Crystal	Space group	Functional	Theoretical electronic band gap [eV]	measured
Al2GaP3	Imm2, No. 44	HSE06@PBE	2.30	-
BN	P-6m2, No. 187	HSE06@PBE	5.63	optical gap 6.04 eV (deep-UV cryogenic micro-photoluminescence of the exciton)